## Hf1 Mo6 P4 (P-6m2, no. 187), at 6 GPa
HSEsol results
calculated band-gap energy: 0.00 eV

## Cs2HgSe2 (C2/m), +1.2% biaxial strain in the (001) plane
HSEsol results
calculated band-gap energy: 2.48 eV
measured: unstrained Cs2HgSe2 (Pbam): optical gap 2.9 eV (powder, diffuse reflectance onset)

## Ba1 Mg1 Ni5 P2 (P4/mmm, no. 123)
mBEEF results
calculated band-gap energy: 0.00 eV

## Co2 Ge1 Si1 Ti2 (Pm, no. 6), Pm order with 58% unlike pairs
HSE12s results
calculated band-gap energy: 0.00 eV